[PET-MAD-S 1.6+D3(BJ) (machine-learned potential)] In3GaSe3S in P3m1: elastic stiffness c44 = 10.03 GPa, ν_VRH = 0.268
[GGA-PBE] NiLiO2 in C2/m, monoclinic, (100)-plane biaxial strain: +4.5%, cell clamped out of plane: density of states N(E) averaged over approximately EF ± 0.2 eV = 0.406 states/eV per atom, average electron speed at the Fermi level = 1.554 10⁵ m/s, spin polarization ratio near the Fermi energy = 99.87 %, maximum site-projected spin moment = 0.749 Bohr magnetons
[vdW-DF-cx] AlGa2PAs2 in Cm, monoclinic: hole effective mass mh* harmonically averaged over directions = 0.182 m_e
[SCAN] ZnLaPO in P4/nmm, tetragonal: volume = 18.0 Å3/atom
[PBE+D3(BJ)] WSSe in R3m, rhombohedral: lowest q = 0 optical phonon frequency ν_opt (minus sign if imaginary) = 201.7 1/cm
[LDA+U] TiHfPb2O6 in Imm2, orthorhombic (remark: without LO-TO splitting): ω_max(Γ) = 841 1/cm
[r²SCAN] TaW4Nb3 in Cmmm, +4.5% shear strain between [001] and [010]: nearest-neighbor distance averaged over all atoms = 2.751 Å, distance from tantalum to the closest atom in its first coordination shell = 2.795 Å, longest Ta bond length in the first coordination shell = 3.426 Å
[r2SCAN+SOC] GeSb2Se2Te2, 2D sheet, uniaxially strained by -1.5% along a shortest lattice vector (remark: doubtful): ionization potential = 5.94 eV
[GGA-PBE] Ti3ZrO8 in C222, orthorhombic, uniaxial strain ∥ [001]: +2%, transverse dimensions constant: computed Eg = 2.17 eV
[MACE-MPA-0 (machine-learned potential)] Ag4Ni3 in I4/mmm, tetragonal: volume = 15.0 Å3/atom
[GGA-PBE] ZnGaInO4 in R3m, rhombohedral, +1.5% isotropic strain within the (0001) plane (remark: doubtful): hole effective mass mh* harmonically averaged over directions = 1.002 m_e
[MACE-MPA-0 (machine-learned potential)] ZrHf4C2N3 in Imm2, orthorhombic (remark: without LO-TO splitting): ω_max(Γ) = 545 1/cm
[MACE-MPA-0 (machine-learned potential)] Sr2TiNbO6 in I4/m: heat of formation = -3.12 eV/atom
[mBJ] Sn2GeSe6 in C2/m, monoclinic, +2.4% isotropic strain within the (001) plane: computed Eg = 0.53 eV
[MEAM (force field)] L12 Pt3Cu: volume = 14.4 Å3/atom
[optB88-vdW] tetragonal RuTa, P = 3 GPa: volume = 15.8 Å3/atom [measured: RuTa (P4/mmm) at ambient pressure: volume = 15.79 Å³/atom (diffraction)]
[mBJ] kyanite (Al2SiO5), P = 4.5 GPa: hole effective mass mh* harmonically averaged over directions = 2.646 m_e
[PET-MAD-S 1.6 (machine-learned potential)] PbSnSi6 in R3m, rhombohedral: lowest q = 0 optical phonon frequency ν_opt (minus sign if imaginary) = 69.65 1/cm
[r²SCAN] AlGaP2 in P3m1, trigonal, ε_[11-20] = -2%, uniaxial: E_strained − E_unstrained = 3.788 meV per atom, uniaxial stress (+ tensile, − compressive) = -2.997 GPa
[rVV10] 2H-WTe2 in P6_3/mmc, hexagonal, ε_[1-100] = +1.5%, uniaxial: E_strained − E_unstrained = 2.042 meV per atom, uniaxial stress (+ tensile, − compressive) = 1.623 GPa
[MACE-MPA-0 (machine-learned potential)] TlEuSSe in R3m, rhombohedral: B0 = 30 GPa
[PBE0] stannite ZnCu2GeS4 in I-42m, tetragonal, P = 4 GPa: computed Eg = 2.57 eV [measured: ZnCu2GeS4 (stannite, I-42m) at ambient pressure: band gap = 2.25 eV (300 K, direct)]
[HSE06] Zn2SSe in P-4m2, tetragonal, +0.8% isotropic strain within the (110) plane: computed Eg = 2.58 eV
[PBE+D3(BJ)] ScVAs2Br2 in Pm, +1% uniaxial strain along [010]: lattice constant a = 6.085 Å, cell parameter along the b axis = 3.586 Å, lattice constant c = 6.299 Å, calculated density = 4.900 g/cm3, nearest-neighbor distance averaged over all atoms = 2.507 Å, distance from scandium to the closest atom in its first coordination shell = 2.670 Å